Relaxed structures from a DFT study of interstitial Mn in HfZrO4 (Cmmm)

They can include metastable forms and reference structures, such as a clean host or a free molecule. Learned potentials proposed many of the starting structures, and made any amorphous part.

A periodic cell (Hf12MnO48Zr12, charge -3), relaxed in r2SCAN with forces of up to 0.18 eV/Å left:
73
Lattice="6.855 -6.8707 0 -6.855 -6.8707 0 0 0 -9.7154" pbc="T T T"
Hf -0.024 -13.696 -9.702
O -1.298 -10.31 -9.71
O 4.744 -6.876 -9.709
O -4.806 -6.836 -9.687
O 1.395 -3.481 -9.689
Hf 3.468 -3.491 -9.704
O -2.149 -7.334 -9.446
O -1.259 -2.981 -9.446
Zr 0.141 -10.216 -8.159
Zr 3.306 -6.966 -8.158
O -0.013 -12.372 -8.092
O 3.39 -9.031 -8.131
O 0.055 -8.153 -8.134
O -0.074 -5.485 -8.134
O -3.335 -4.83 -8.134
O 3.459 -4.814 -8.092
O -3.552 -9.077 -8.041
Zr -3.53 -6.952 -8.038
Zr 0.123 -3.365 -8.039
O 0.141 -1.239 -8.041
Hf -3.354 -3.464 -6.554
Hf -0.053 -13.681 -6.474
Hf -3.355 -10.372 -6.471
O -1.303 -10.3 -6.529
O 1.39 -10.329 -6.492
O -2.115 -6.9 -6.462
O 2.057 -6.856 -6.491
O 4.75 -6.887 -6.528
Hf -0.053 -6.846 -6.549
O -1.292 -3.416 -6.463
O -4.83 -6.864 -6.407
O 1.42 -3.454 -6.407
Zr 0.005 -10.274 -4.888
O -3.369 -9.016 -4.861
O 3.454 -8.996 -4.945
O -0.004 -8.19 -4.945
Zr 3.443 -6.912 -4.887
O 0.06 -5.54 -4.915
O -3.47 -4.775 -4.916
O -0.039 -1.301 -4.86
O -0.008 -12.387 -4.839
Zr -3.496 -6.884 -4.815
O 3.455 -4.799 -4.839
Zr 0.089 -3.423 -4.812
O -1.352 -3.538 -3.352
O -1.323 -10.303 -3.259
O 1.334 -10.213 -3.291
O 2.112 -6.971 -3.289
Hf 0.011 -6.874 -3.296
O 4.77 -6.883 -3.259
O -2.055 -6.789 -3.35
Hf -3.42 -3.44 -3.292
O -4.791 -6.96 -3.224
Hf -6.837 -6.863 -3.221
Hf 3.429 -3.45 -3.224
O 1.382 -3.357 -3.223
Mn -1.712 -5.157 -2.003
O 0.263 -5.483 -1.801
O -3.686 -4.832 -1.801
O -0.007 -12.386 -1.625
Zr 0.06 -10.262 -1.629
O -3.346 -9.058 -1.61
O 3.477 -9.017 -1.644
O -0.031 -8.168 -1.644
Zr 3.387 -6.922 -1.627
O 3.455 -4.799 -1.626
O -0.063 -1.257 -1.611
Zr -3.318 -6.929 -1.502
Zr -0.1 -3.386 -1.501
O 1.422 -10.338 -0.054
O 2.024 -6.846 -0.053
Hf -0.264 -6.694 -0.139
Hf -3.143 -3.626 -0.141

A periodic cell (Hf12MnO48Zr12, charge -2, atomic moments summing to 1.1 μB), relaxed in r2SCAN with forces of up to 0.14 eV/Å left:
73
Lattice="6.855 -6.8707 0 -6.855 -6.8707 0 0 0 -9.7154" pbc="T T T"
Hf -3.358 -10.27 -9.678
Hf 3.449 -10.249 -9.681
Hf -0.026 -6.889 -9.688
O 2.058 -6.847 -9.703
O 4.754 -6.822 -9.694
O -1.31 -3.467 -9.699
O 1.392 -3.435 -9.685
O -1.323 -10.336 -9.647
O 1.396 -10.249 -9.627
O -4.773 -6.903 -9.644
O -2.083 -6.839 -9.63
O 0 -12.467 -8.088
O -3.404 -8.942 -8.063
O 3.449 -8.939 -8.092
O 0.007 -8.213 -8.062
Zr 3.388 -6.814 -8.083
O -3.379 -4.718 -8.065
Zr 0.038 -3.509 -8.076
O -0.019 -1.399 -8.117
Zr 0.018 -10.364 -8.044
Zr -3.438 -6.825 -8.045
O -0.003 -5.578 -8.044
O 3.441 -4.725 -8.047
Hf 3.474 -10.235 -6.467
O 4.711 -6.966 -6.523
O -1.288 -3.404 -6.458
O 1.397 -3.434 -6.472
Hf -0.052 -0.095 -6.516
O 1.41 -10.356 -6.427
O -1.312 -10.279 -6.445
Hf -3.34 -10.227 -6.434
Hf -0.032 -6.957 -6.411
O -2.112 -6.861 -6.41
O -4.816 -6.812 -6.434
O 2.058 -6.842 -6.448
O -0.407 -12.505 -5.074
O 3.519 -8.896 -4.873
Zr 3.429 -6.787 -4.858
O -3.272 -4.659 -4.87
O -3.437 -8.918 -4.824
O 0.002 -8.217 -4.813
Zr -3.494 -6.746 -4.8
O 0.01 -5.558 -4.835
O 3.443 -4.703 -4.838
Zr 0.09 -3.444 -4.846
O 0.041 -1.339 -4.85
Zr 0.113 -10.516 -4.727
Hf -0.055 -13.614 -3.319
O -1.342 -10.26 -3.216
Hf -3.369 -10.222 -3.208
Hf 3.586 -10.135 -3.232
O 1.504 -9.973 -3.215
Hf -0.019 -6.911 -3.216
O 2.078 -6.852 -3.231
O -2.099 -6.831 -3.215
O 4.727 -6.793 -3.2
O -1.246 -3.43 -3.222
O 1.402 -3.435 -3.21
O -4.821 -6.99 -3.142
Mn 1.707 -11.872 -2.804
Zr 0.071 -10.333 -1.626
O -3.378 -8.968 -1.566
O 3.531 -8.912 -1.556
O -0.025 -8.162 -1.574
Zr -3.429 -6.828 -1.567
Zr 3.397 -6.804 -1.599
O 0.006 -5.544 -1.59
O -3.418 -4.702 -1.586
O 3.443 -4.716 -1.589
Zr 0.069 -3.42 -1.593
O -0.048 -1.334 -1.631
O 0.099 -12.45 -1.474
Hf -0.017 -0.088 -0.004

A periodic cell (Hf12MnO48Zr12, charge +4, net moment 3 μB), relaxed in HSE06 with forces of up to 0.11 eV/Å left:
73
Lattice="6.855 -6.8707 0 -6.855 -6.8707 0 0 0 -9.7154" pbc="T T T"
Hf -6.805 -6.908 -9.675
O -2.11 -6.841 -9.701
Hf -0.1 -6.741 -9.674
Hf -3.348 -3.556 -9.675
O -1.337 -3.458 -9.701
Hf 3.358 -3.39 -9.675
O -1.375 -10.32 -9.63
O 4.783 -6.85 -9.63
O 0.083 -12.34 -8.147
Zr 0.01 -10.223 -8.07
O -3.431 -9.013 -8.05
O 3.417 -9.02 -8.116
O -0.01 -8.149 -8.116
Zr -3.457 -6.924 -8.069
Zr 3.399 -6.946 -8.07
O 0.072 -5.505 -8.1
O -3.52 -4.793 -8.1
O 3.326 -4.828 -8.147
Zr 0.009 -3.373 -8.069
O -0.017 -1.285 -8.05
Hf 0.002 -13.62 -6.479
O -1.299 -10.313 -6.479
O 1.328 -10.239 -6.479
O -4.783 -6.876 -6.479
O 2.08 -6.929 -6.479
O 4.706 -6.856 -6.478
O -2.104 -6.837 -6.479
Hf -0.018 -6.847 -6.479
Hf -3.429 -3.45 -6.479
O -1.343 -3.461 -6.479
Hf 3.406 -3.548 -6.478
O 1.336 -3.422 -6.479
Zr 0.009 -10.222 -4.887
O -3.43 -9.013 -4.907
Zr -3.456 -6.925 -4.889
Zr 3.398 -6.945 -4.887
O 0.073 -5.504 -4.858
O -3.519 -4.793 -4.858
Zr 0.009 -3.373 -4.889
O -0.017 -1.285 -4.907
O 0.082 -12.34 -4.811
O 3.417 -9.019 -4.842
O -0.009 -8.149 -4.841
O 3.325 -4.828 -4.811
O -1.375 -10.319 -3.327
Hf -6.805 -6.907 -3.283
O -2.11 -6.84 -3.257
O 4.782 -6.849 -3.327
Hf -0.099 -6.741 -3.283
Hf -3.348 -3.556 -3.283
O -1.337 -3.457 -3.257
Hf 3.357 -3.39 -3.283
O -4.757 -6.925 -3.229
O 1.309 -3.372 -3.229
O 1.356 -9.962 -2.945
O 2.051 -7.207 -2.945
O -0.089 -12.439 -1.621
Zr -0.36 -10.476 -1.621
O -3.361 -8.987 -1.621
O 3.493 -8.967 -1.621
Mn 1.704 -8.584 -1.621
O -0.086 -8.201 -1.621
Zr -3.438 -6.903 -1.621
Zr 3.767 -6.692 -1.621
O -0.006 -5.51 -1.621
O -3.441 -4.787 -1.621
O 3.496 -4.729 -1.621
Zr -0.01 -3.395 -1.621
O -0.086 -1.31 -1.621
O 1.357 -9.961 -0.297
O 2.051 -7.206 -0.296
O -4.757 -6.925 -0.013
O 1.31 -3.372 -0.013

A periodic cell (Hf12MnO48Zr12, charge +3, net moment 4 μB), relaxed in HSE06:
73
Lattice="6.855 -6.8707 0 -6.855 -6.8707 0 0 0 -9.7154" pbc="T T T"
O -2.103 -6.838 -9.696
Hf -0.07 -6.741 -9.671
Hf -3.378 -3.557 -9.67
O -1.344 -3.46 -9.696
Hf 3.36 -3.381 -9.676
Hf 0.047 -0.046 -9.677
O -1.382 -10.32 -9.638
O 4.79 -6.85 -9.639
O 0.066 -12.365 -8.136
Zr 0.034 -10.249 -8.094
O -3.439 -8.996 -8.058
O 3.41 -9.009 -8.124
O -0.003 -8.159 -8.125
Zr -3.46 -6.91 -8.072
Zr 3.376 -6.92 -8.093
O 0.048 -5.511 -8.082
O -3.496 -4.787 -8.082
O 3.342 -4.804 -8.137
Zr 0.013 -3.387 -8.073
O -0.009 -1.301 -8.058
Hf -0.026 -13.642 -6.479
O -1.3 -10.314 -6.478
Hf 3.429 -10.289 -6.478
O 1.334 -10.25 -6.478
O -4.786 -6.872 -6.479
O -2.107 -6.856 -6.479
Hf -0.021 -6.879 -6.479
O 2.074 -6.919 -6.479
O 4.708 -6.854 -6.479
Hf 3.434 -3.526 -6.479
O -1.341 -3.442 -6.479
O 1.338 -3.425 -6.479
Zr 0.031 -10.248 -4.865
O -3.438 -8.997 -4.9
Zr -3.46 -6.91 -4.885
Zr 3.374 -6.919 -4.864
O 0.048 -5.511 -4.876
O -3.496 -4.786 -4.875
Zr 0.013 -3.387 -4.885
O -0.009 -1.301 -4.9
O 0.066 -12.365 -4.821
O 3.41 -9.009 -4.833
O -0.002 -8.159 -4.833
O 3.342 -4.803 -4.821
O -1.382 -10.319 -3.319
O -2.103 -6.838 -3.261
O 4.79 -6.849 -3.32
Hf -0.069 -6.741 -3.287
Hf -3.378 -3.556 -3.287
O -1.344 -3.459 -3.261
Hf 3.36 -3.38 -3.281
Hf 0.047 -0.046 -3.281
O -4.755 -6.906 -3.225
O 1.308 -3.392 -3.225
O 1.324 -10.11 -3.039
O 2.085 -7.054 -3.043
O -0.107 -12.463 -1.621
Zr -0.332 -10.494 -1.62
O -3.38 -8.973 -1.621
O 3.491 -8.965 -1.621
Mn 1.704 -8.584 -1.62
O -0.084 -8.203 -1.621
Zr -3.414 -6.892 -1.621
Zr 3.739 -6.674 -1.622
O -0.02 -5.514 -1.621
O -3.427 -4.784 -1.621
O 3.515 -4.706 -1.621
Zr -0.034 -3.405 -1.621
O -0.067 -1.324 -1.621
O 1.323 -10.114 -0.199
O 2.084 -7.058 -0.203
O -4.755 -6.906 -0.017
O 1.308 -3.391 -0.017

A periodic cell (Hf12MnO48Zr12, charge +1, net moment 4 μB), relaxed in HSE06 with forces of up to 0.19 eV/Å left:
73
Lattice="6.855 -6.8707 0 -6.855 -6.8707 0 0 0 -9.7154" pbc="T T T"
Hf -0.042 -13.668 -9.714
O 1.329 -10.294 -9.681
Hf 0.032 -6.887 -9.714
O 2.099 -6.903 -9.681
Hf 3.474 -3.53 -9.714
O -4.765 -6.951 -9.622
O 1.341 -3.378 -9.625
O 0.006 -12.391 -8.077
Zr -0.016 -10.286 -8.076
O -3.2 -9.018 -8.074
O 3.468 -8.996 -8.075
O -0.039 -8.202 -8.074
Zr 3.448 -6.912 -8.079
Zr -3.215 -6.809 -8.078
O -0.052 -5.573 -8.077
O -3.373 -4.754 -8.078
O 3.425 -4.807 -8.076
Zr -0.207 -3.518 -8.075
O -0.224 -1.31 -8.074
Mn 1.716 -1.726 -7.978
O 1.332 -10.295 -6.469
O -4.777 -6.95 -6.522
O 2.099 -6.904 -6.47
O 1.353 -3.377 -6.525
Hf -0.063 -13.643 -6.424
O -1.309 -10.374 -6.427
Hf 3.4 -10.315 -6.438
Hf 0.03 -6.882 -6.438
O -2.064 -6.849 -6.384
O 4.737 -6.824 -6.428
Hf 3.491 -3.554 -6.424
O -1.361 -3.478 -6.385
O -3.414 -9.01 -4.869
O -0.011 -1.315 -4.869
O 0.013 -12.401 -4.804
Zr 0.037 -10.284 -4.817
O 3.424 -9.003 -4.826
O 0.006 -8.196 -4.826
Zr -3.472 -6.909 -4.834
Zr 3.39 -6.913 -4.817
O 0.055 -5.529 -4.843
O -3.479 -4.798 -4.843
O 3.415 -4.798 -4.805
Zr 0.045 -3.416 -4.833
Hf -3.403 -10.29 -3.22
O -1.318 -10.298 -3.217
O 1.358 -10.306 -3.216
O -4.784 -6.929 -3.218
O -2.123 -6.876 -3.218
O 2.073 -6.892 -3.214
O 4.747 -6.899 -3.217
Hf -0.033 -6.841 -3.216
Hf -3.393 -3.486 -3.214
O -1.302 -3.451 -3.22
O 1.358 -3.398 -3.216
Hf -0.022 -0.036 -3.217
O 0.016 -12.41 -1.621
Zr 0.029 -10.292 -1.614
O -3.419 -9.01 -1.572
O 3.426 -8.998 -1.61
O 0.004 -8.198 -1.61
Zr -3.475 -6.908 -1.596
Zr 3.402 -6.905 -1.612
O 0.053 -5.53 -1.592
O -3.479 -4.798 -1.591
O 3.414 -4.787 -1.622
Zr 0.049 -3.42 -1.594
O -0.007 -1.319 -1.572
O -2.062 -6.849 -0.054
O -1.362 -3.479 -0.051
O -1.313 -10.363 -0.005
Hf 3.399 -10.31 -0.001
O 4.746 -6.835 -0.005

A periodic cell (Hf12MnO48Zr12, net moment 3 μB), relaxed in HSE06 with forces of up to 0.16 eV/Å left:
73
Lattice="6.855 -6.8707 0 -6.855 -6.8707 0 0 0 -9.7154" pbc="T T T"
O -3.359 -8.935 -8.187
O -0.054 -8.253 -8.187
O 0.02 -12.43 -8.098
Zr 0.035 -10.36 -8.13
O 3.462 -8.979 -8.128
Zr 3.46 -6.878 -8.128
Zr -3.451 -6.829 -8.132
O -3.436 -4.759 -8.098
Zr -0.021 -3.441 -8.128
O -0.026 -1.339 -8.129
O 0.045 -5.576 -8.023
O 3.394 -4.743 -8.024
O 2.048 -7.057 -6.56
O 1.392 -3.253 -6.568
O 1.352 -10.294 -6.495
Hf 3.444 -10.273 -6.487
O -1.278 -10.243 -6.493
Hf -3.313 -10.089 -6.504
Hf -0.103 -7.101 -6.505
O -4.767 -6.894 -6.496
O -2.138 -6.946 -6.493
O 4.772 -6.861 -6.516
O -1.333 -3.458 -6.518
Hf -0.004 -0.047 -6.488
Mn 1.714 -5.154 -5.93
O 0.015 -12.425 -4.882
Zr 0.047 -10.36 -4.852
O 3.462 -9.012 -4.85
Zr 3.467 -6.899 -4.871
Zr -3.463 -6.83 -4.851
O -0.041 -5.607 -4.923
O -3.431 -4.764 -4.881
O 3.477 -4.715 -4.923
Zr -0.026 -3.419 -4.871
O -0.019 -1.304 -4.851
O -3.408 -8.934 -4.819
O -0.009 -8.255 -4.818
O -1.325 -10.339 -3.256
O -2.091 -6.852 -3.255
Hf -3.422 -10.306 -3.238
O 1.342 -10.321 -3.234
O -4.758 -6.867 -3.233
Hf 0.005 -6.881 -3.24
O 2.092 -6.899 -3.234
O 4.78 -6.858 -3.202
Hf 6.848 -6.872 -3.239
O -1.342 -3.462 -3.2
Hf -3.408 -3.444 -3.238
O 1.349 -3.419 -3.228
O 0.013 -12.409 -1.624
Zr -0.014 -10.307 -1.628
O -3.395 -8.99 -1.615
O 3.428 -8.986 -1.623
O -0.019 -8.198 -1.616
Zr -3.403 -6.881 -1.628
Zr 3.419 -6.877 -1.647
O 0.02 -5.546 -1.638
O -3.43 -4.78 -1.624
O 3.42 -4.772 -1.637
Zr 0.017 -3.439 -1.648
O 0.009 -1.331 -1.624
O -1.331 -10.377 -0.006
O 1.346 -10.315 -0.022
O -4.763 -6.875 -0.022
O 2.097 -6.858 -0.004
O 4.765 -6.859 -0.018
O -2.084 -6.811 -0.007
Hf 0.013 -6.838 -0.006
O -1.327 -3.458 -0.017
O 1.342 -3.461 -0.006
Hf 3.426 -3.479 -0.004
Hf -3.419 -3.443 -0.021
Hf 0.002 -0.004 -0.021

A periodic cell (Hf12MnO48Zr12, charge -1, net moment 2 μB), relaxed in HSE06 with forces of up to 0.12 eV/Å left:
73
Lattice="6.855 -6.8707 0 -6.855 -6.8707 0 0 0 -9.7154" pbc="T T T"
Hf -3.414 -10.315 -9.696
O 1.344 -10.34 -9.664
O -2.116 -6.866 -9.714
O 4.763 -6.878 -9.668
Hf 6.832 -6.865 -9.705
O 2.088 -6.822 -9.691
Hf -3.44 -3.458 -9.694
O 1.34 -3.42 -9.707
O -1.36 -10.296 -9.63
O 0.01 -12.391 -8.091
Zr 0.002 -10.252 -8.066
O -3.437 -8.973 -8.08
O 3.431 -8.977 -8.098
O 0.011 -8.153 -8.116
Zr -3.438 -6.872 -8.1
Zr 3.403 -6.877 -8.106
O -0.038 -5.471 -8.125
O -3.423 -4.758 -8.081
O 3.419 -4.77 -8.083
Zr -0.008 -3.374 -8.094
O -0.001 -1.305 -8.075
Hf -0.008 -13.669 -6.46
Hf -3.383 -10.322 -6.477
O -1.327 -10.318 -6.458
Hf 3.431 -10.281 -6.467
O -4.777 -6.87 -6.478
O 2.083 -6.881 -6.468
O 4.752 -6.876 -6.477
O -2.126 -6.836 -6.514
Hf -0.012 -6.789 -6.518
O -1.325 -3.386 -6.467
O 1.353 -3.428 -6.493
O 1.359 -10.262 -6.448
O -0.21 -8.133 -5.034
O -0.021 -12.39 -4.85
O -3.43 -8.993 -4.859
Zr -3.436 -6.919 -4.886
Zr 3.453 -6.88 -4.875
O -0.01 -5.492 -4.889
O -3.338 -4.816 -4.921
O 3.41 -4.781 -4.855
Zr 0.054 -3.406 -4.874
O 0.009 -1.307 -4.862
Zr 0.051 -10.184 -4.784
O 3.4 -9.012 -4.79
O 1.456 -10.563 -3.276
O -1.36 -10.323 -3.26
Hf -0.087 -6.889 -3.309
O 4.759 -6.882 -3.262
O 2.045 -6.829 -3.296
Hf -3.302 -3.641 -3.251
O -1.274 -3.461 -3.252
Hf -0.006 -13.713 -3.244
O -4.767 -6.858 -3.25
O -2.146 -6.887 -3.24
Hf 3.437 -3.463 -3.23
O 1.358 -3.409 -3.238
Mn 1.659 -8.681 -2.537
O -0.014 -5.515 -1.651
O -0.032 -12.454 -1.6
Zr -0.056 -10.338 -1.604
O -3.42 -8.988 -1.612
O 3.487 -9.025 -1.65
Zr -3.463 -6.919 -1.611
Zr 3.451 -6.862 -1.617
O -3.372 -4.815 -1.571
O 3.436 -4.746 -1.605
Zr 0.029 -3.426 -1.614
O 0.003 -1.329 -1.621
O -0.063 -8.172 -1.521
O -4.778 -6.877 -0.001
Hf -0.017 -6.796 -0.017
O -1.331 -3.405 -0.006

A periodic cell (Hf12MnO48Zr12, charge -2, net moment 1 μB), relaxed in HSE06 with forces of up to 0.19 eV/Å left:
73
Lattice="6.855 -6.8707 0 -6.855 -6.8707 0 0 0 -9.7154" pbc="T T T"
Hf -3.396 -10.295 -9.693
O 1.348 -10.34 -9.673
Hf 6.819 -6.88 -9.693
O 2.076 -6.832 -9.673
O -1.329 -10.296 -9.623
O 4.753 -6.878 -9.623
O -0.002 -5.49 -8.175
O -3.43 -4.813 -8.175
O 0.014 -12.384 -8.086
O -3.42 -8.996 -8.054
O 3.448 -9.018 -8.11
O -0.025 -8.156 -8.11
Zr -3.486 -6.923 -8.109
O 3.41 -4.791 -8.086
Zr 0.054 -3.381 -8.108
O -0.014 -1.307 -8.054
Zr 0.023 -10.255 -8.037
Zr 3.399 -6.92 -8.035
O -4.811 -6.879 -6.485
Hf -0.076 -6.761 -6.536
O -2.176 -6.743 -6.532
O -1.256 -3.562 -6.531
Hf -3.356 -3.542 -6.536
O 1.379 -3.423 -6.485
Hf -0.077 -13.635 -6.432
O -1.291 -10.333 -6.447
O 1.397 -10.228 -6.431
O 2.027 -6.947 -6.429
O 4.714 -6.84 -6.447
Hf 3.501 -3.54 -6.432
O 3.819 -9.076 -5.073
O -0.397 -8.098 -5.073
O -3.427 -9.002 -4.869
Zr -3.483 -6.904 -4.875
O 0.027 -5.497 -4.885
O -3.458 -4.808 -4.886
Zr 0.051 -3.399 -4.875
O -0.005 -1.302 -4.869
O 0.009 -12.369 -4.816
Zr 0.127 -10.085 -4.757
Zr 3.297 -7.09 -4.756
O 3.413 -4.804 -4.816
O -2.164 -6.898 -3.254
Hf -0.09 -6.899 -3.338
Hf -3.342 -3.406 -3.338
O -1.267 -3.405 -3.254
Hf -3.389 -10.338 -3.236
O -1.306 -10.253 -3.232
O -4.799 -6.887 -3.237
O 4.729 -6.919 -3.231
Hf 6.812 -6.836 -3.236
O 1.367 -3.417 -3.236
O 1.406 -10.523 -3.129
O 2.016 -6.656 -3.128
Mn 1.711 -8.59 -2.713
O -0.091 -12.444 -1.584
Zr -0.012 -10.33 -1.566
O -3.412 -8.976 -1.603
O 3.425 -8.967 -1.575
O -0.001 -8.206 -1.572
Zr -3.446 -6.863 -1.634
Zr 3.436 -6.844 -1.564
O -0.082 -5.524 -1.643
O -3.351 -4.78 -1.643
O 3.515 -4.731 -1.584
Zr 0.014 -3.442 -1.633
O -0.021 -1.327 -1.604
O -4.798 -6.878 -0.021
O -2.121 -6.904 -0.002
Hf -0.018 -6.818 -0.042
Hf -3.414 -3.484 -0.043
O -1.311 -3.398 -0.002
O 1.367 -3.426 -0.021

A periodic cell (Hf12MnO48Zr12, charge -3), relaxed in HSE06 with forces of up to 0.11 eV/Å left:
73
Lattice="6.855 -6.8707 0 -6.855 -6.8707 0 0 0 -9.7154" pbc="T T T"
O 1.352 -10.351 -9.664
Hf -3.378 -10.318 -9.701
O -1.318 -10.281 -9.65
Hf 6.802 -6.855 -9.702
O 2.071 -6.823 -9.663
O 4.742 -6.891 -9.649
O 0.005 -5.466 -8.164
O -3.436 -4.837 -8.164
O 0 -12.374 -8.083
O -3.421 -9.011 -8.058
O 3.464 -9.027 -8.111
O -0.04 -8.146 -8.111
Zr -3.496 -6.949 -8.107
O 3.424 -4.799 -8.083
Zr 0.064 -3.354 -8.106
O -0.012 -1.292 -8.059
Zr 0.015 -10.24 -8.032
Zr 3.408 -6.934 -8.03
O -1.29 -10.321 -6.455
O -4.815 -6.888 -6.481
O 4.713 -6.853 -6.454
O -2.189 -6.725 -6.542
Hf -0.08 -6.747 -6.542
Hf -3.353 -3.556 -6.544
O -1.243 -3.579 -6.541
O 1.384 -3.414 -6.481
Hf -0.095 -13.616 -6.418
O 1.416 -10.208 -6.449
O 2.007 -6.965 -6.449
Hf 3.519 -3.558 -6.417
O 3.907 -9.089 -5.103
O -0.484 -8.086 -5.103
O -3.427 -9.008 -4.864
Zr -3.483 -6.91 -4.875
O 0.029 -5.501 -4.877
O -3.46 -4.803 -4.879
Zr 0.052 -3.393 -4.875
O -0.005 -1.295 -4.863
O 0.027 -12.359 -4.815
O 3.395 -4.815 -4.815
Zr 0.205 -9.98 -4.721
Zr 3.218 -7.195 -4.722
Hf 3.504 -10.222 -3.356
Hf -0.081 -6.956 -3.356
Hf -0.058 -13.674 -3.24
O -1.3 -10.272 -3.23
O -4.8 -6.884 -3.238
O -2.167 -6.927 -3.242
O 4.721 -6.903 -3.229
Hf 3.481 -3.5 -3.24
O -1.265 -3.376 -3.243
O 1.368 -3.42 -3.238
O 1.445 -10.565 -3.072
O 1.978 -6.615 -3.07
Mn 1.711 -8.59 -2.846
O -0.082 -12.418 -1.583
Zr 0.026 -10.274 -1.601
O -3.411 -8.99 -1.604
Zr -3.455 -6.866 -1.633
Zr 3.398 -6.898 -1.597
O -0.104 -5.512 -1.637
O -3.327 -4.792 -1.637
O 3.504 -4.755 -1.583
Zr 0.022 -3.438 -1.633
O -0.021 -1.313 -1.604
O 3.323 -8.984 -1.52
O 0.102 -8.189 -1.518
O -4.807 -6.878 -0.02
O -2.123 -6.913 -0.002
Hf -0.016 -6.783 -0.033
Hf -3.417 -3.521 -0.034
O -1.309 -3.39 -0.001
O 1.375 -3.425 -0.02

A periodic cell (Hf12MnO48Zr12, charge +5), relaxed in HSE06 with forces of up to 0.30 eV/Å left:
73
Lattice="6.855 -6.8707 0 -6.855 -6.8707 0 0 0 -9.7154" pbc="T T T"
Hf -6.792 -6.929 -9.67
O -4.744 -6.918 -9.713
O -1.359 -3.458 -9.713
O 1.296 -3.38 -9.713
Hf 3.343 -3.369 -9.666
O -1.38 -10.321 -9.639
O 4.787 -6.851 -9.636
Hf -0.066 -6.697 -9.65
Hf -3.38 -3.602 -9.648
O 0.095 -12.337 -8.16
O 3.314 -4.831 -8.159
Zr 0.03 -10.217 -8.095
O 3.394 -9.029 -8.125
O 0.018 -8.14 -8.128
Zr 3.379 -6.952 -8.091
Zr -3.416 -6.937 -8.071
O 0.076 -5.494 -8.076
O -3.524 -4.801 -8.074
Zr -0.03 -3.359 -8.069
O -3.431 -9.013 -8.039
O -0.016 -1.282 -8.04
Hf 0.037 -13.599 -6.486
O -1.319 -10.318 -6.517
Hf 3.401 -10.301 -6.472
O 1.304 -10.242 -6.465
O -4.764 -6.877 -6.479
Hf 0.005 -6.865 -6.477
O 2.102 -6.926 -6.464
O 4.728 -6.851 -6.514
O -2.085 -6.845 -6.472
Hf 3.369 -3.571 -6.488
O -1.364 -3.451 -6.473
O 1.318 -3.42 -6.477
Zr -0.085 -10.23 -4.934
O -3.414 -9.019 -4.921
Zr -3.449 -6.945 -4.891
Zr 3.49 -6.941 -4.931
O 0.059 -5.499 -4.859
O -3.507 -4.801 -4.859
Zr 0 -3.354 -4.891
O -0.032 -1.28 -4.92
O 0.05 -12.338 -4.798
O 3.421 -9.019 -4.824
O -0.021 -8.149 -4.83
O 3.357 -4.832 -4.798
O -1.355 -10.276 -3.281
Hf -3.496 -10.235 -3.283
O 4.762 -6.889 -3.278
Hf -0.125 -6.708 -3.316
Hf -3.322 -3.593 -3.314
Hf 0.049 -0.061 -3.284
O -4.757 -6.925 -3.24
O -2.106 -6.859 -3.241
O -1.342 -3.434 -3.241
O 1.31 -3.371 -3.241
O 1.387 -9.91 -2.952
O 2.024 -7.258 -2.951
Mn 1.705 -8.587 -1.753
O -0.07 -12.468 -1.624
Zr -0.329 -10.533 -1.584
O -3.391 -8.974 -1.615
O 3.389 -8.939 -1.552
Zr -3.455 -6.902 -1.613
Zr 3.736 -6.633 -1.585
O 0.014 -5.526 -1.638
O -3.459 -4.772 -1.635
O 3.475 -4.698 -1.623
Zr 0.008 -3.396 -1.613
O -0.056 -1.324 -1.617
O 0.019 -8.23 -1.549
O 1.351 -10.015 -0.309
O 2.06 -7.153 -0.308
O -2.087 -6.838 0

A periodic cell (Hf12MnO48Zr12, charge +5, net moment 2 μB), relaxed in HSE06 with forces of up to 0.23 eV/Å left:
73
Lattice="6.855 -6.8707 0 -6.855 -6.8707 0 0 0 -9.7154" pbc="T T T"
Hf -6.789 -6.896 -9.679
O -2.1 -6.833 -9.697
Hf -0.088 -6.72 -9.676
Hf -3.405 -3.569 -9.69
O 1.282 -3.374 -9.704
Hf 3.337 -3.397 -9.663
O -1.388 -10.317 -9.61
O 4.796 -6.854 -9.626
O 0.091 -12.337 -8.146
Zr 0.054 -10.209 -8.095
O 3.432 -9.034 -8.121
O -0.007 -8.136 -8.123
Zr 3.419 -6.962 -8.059
Zr -3.448 -6.935 -8.069
O 0.094 -5.469 -8.076
O -3.522 -4.799 -8.102
O 3.33 -4.832 -8.127
Zr -0.133 -3.361 -8.143
O -3.439 -9.03 -8.023
O 0.002 -1.302 -8.035
Hf 0.022 -13.599 -6.475
Hf -3.27 -10.446 -6.477
O -1.243 -10.314 -6.478
O 1.343 -10.227 -6.479
O -4.775 -6.868 -6.48
Hf -0.009 -6.853 -6.481
O 2.085 -6.945 -6.479
O -2.095 -6.844 -6.479
O 4.719 -6.85 -6.477
Hf -3.45 -3.465 -6.481
O -1.353 -3.463 -6.479
O 1.375 -3.426 -6.481
Zr 0.067 -10.21 -4.856
O -3.446 -9.031 -4.936
Zr 3.4 -6.956 -4.886
Zr -3.444 -6.935 -4.887
O 0.091 -5.472 -4.878
O -3.525 -4.797 -4.854
O 0.007 -1.303 -4.922
O 0.092 -12.334 -4.808
O 3.426 -9.03 -4.841
O 0.003 -8.136 -4.838
O 3.329 -4.83 -4.828
Zr -0.136 -3.357 -4.813
O -1.387 -10.308 -3.349
Hf -6.793 -6.901 -3.28
O 4.792 -6.859 -3.331
O -2.102 -6.842 -3.258
Hf -0.09 -6.721 -3.285
Hf -3.405 -3.568 -3.273
O 1.283 -3.375 -3.253
Hf 3.339 -3.393 -3.291
O -4.749 -6.939 -3.231
O -1.369 -3.452 -3.223
O 1.331 -9.972 -2.96
O 2.053 -7.196 -2.954
O -0.083 -12.431 -1.623
Zr -0.402 -10.46 -1.622
O -3.38 -9.003 -1.619
O 3.479 -8.973 -1.619
Mn 1.691 -8.568 -1.615
O -0.101 -8.186 -1.616
Zr -3.43 -6.918 -1.621
Zr 3.777 -6.699 -1.621
O 0.004 -5.494 -1.622
O -3.473 -4.8 -1.623
O 3.486 -4.73 -1.621
Zr 0.03 -3.384 -1.623
O -0.069 -1.307 -1.62
O 1.334 -9.96 -0.295
O 2.048 -7.209 -0.305
O -4.749 -6.936 -0.009
O -1.369 -3.46 -0.02
